AgCN4H4 (P-1): calculated and measured properties

Volume. Experiment gives 10.33 Å³/atom (298 K, diffraction). Calculations give 9.33 Å³/atom with r2SCAN+rVV10.